According to r²SCAN+rVV10, monoclinic BiSc$_{2}$Se$_{5}$ [C2/m, monoclinic] has a density of 5.49 g/cm³, an energy above competing phases of 57 meV/atom and a cohesive energy of 4.38 eV/atom.
At the r²SCAN+DMFT at 600 K with U = 13 eV, paramagnetic level, cubic Ni$_{2}$O [Pn$\bar{3}$m, cubic] (u: 13.0, double counting: following, bands: r2scan, kelvin: 600) shows a paramagnet's gap by DMFT of 0.0 eV, a paramagnet's largest lasting local moment along one axis by DMFT of 0.36 μB and a largest instantaneous local moment along one axis by DMFT of 0.98 μB.
At the PBEsol level, YNi2Pd4 [Cmmm] shows a shear modulus of 61 GPa and a Young's modulus of 163 GPa.
According to r2SCAN, orthorhombic RaBaSiO$_{4}$ [Pnma, orthorhombic] has a bulk modulus of 79 GPa.
At the r²SCAN+rVV10 level, monoclinic V$_{3}$PdSb$_{3}$ [C2/m, monoclinic] shows a density of 7.75 g/cm³, an energy above competing phases of 50 meV/atom, a cohesive energy of 4.23 eV/atom and a states at Fermi level of 0.52 per eV per atom.
According to r2SCAN, trigonal ScGa$_{3}$O$_{3}$ [P$\bar{3}$1m, trigonal] has a volume of 15.5 Å³ per atom.
At the HSE06 level, tetragonal Na$_{4}$Li$_{2}$Co$_{2}$O$_{5}$ [P4$_{2}$/mnm, tetragonal] shows a volume of 13.5 Å³ per atom.
At the r2SCAN level, hexagonal Zr$_{5}$B$_{4}$ [P$\bar{6}$m2, hexagonal] shows a formation energy of -0.69 eV per atom.
According to r²SCAN+rVV10, monoclinic VNi$_{3}$P$_{3}$ [P2$_{1}$/m, monoclinic] has a largest atomic moment of 0.76 μB, a magnetisation of 0.00 T, a size of the spin polarisation at Fermi level of 0.00 % and a lead of parallel spins over the best other order of -7 meV per magnetic atom.
According to r2SCAN, tetragonal B$_{3}$C$_{3}$N$_{2}$ [P$\bar{4}$m2, tetragonal] has a volume of 6.0 Å³ per atom.
According to r2SCAN, tetragonal RaAu$_{2}$S$_{2}$ [I4$_{1}$/amd, tetragonal] has a volume of 28.7 Å³ per atom.
According to r²SCAN+rVV10, orthorhombic CuMgAlTe$_{3}$ [P222$_{1}$, orthorhombic] has a density of 4.75 g/cm³, an energy above competing phases of 13 meV/atom and a cohesive energy of 3.46 eV/atom.
At the r2SCAN level, cubic PaNiSn [F$\bar{4}$3m, cubic] shows a density of 10.35 g/cm³, an energy above competing phases of 21 meV/atom, a cohesive energy of 5.23 eV/atom and a states at Fermi level of 0.64 per eV per atom.
At the r2SCAN level, orthorhombic Ga [Cmcm, orthorhombic] (ISPIN = 1) shows a volume of 18.1 Å³ per atom. In the lab, Ga (Cmcm) shows a volume of 18.68 Å³/atom (257 K, diffraction).
According to r²SCAN+U, triclinic Ba$_{5}$Ti$_{8}$ReO$_{23}$ [P1, triclinic] has a shear modulus of 82 GPa and a Young's modulus of 204 GPa.
At the r2SCAN level, tetragonal ScVGe [P4/nmm, tetragonal] shows a density of 5.48 g/cm³, a cohesive energy of 4.88 eV/atom and a states at Fermi level of 0.478 per eV per atom.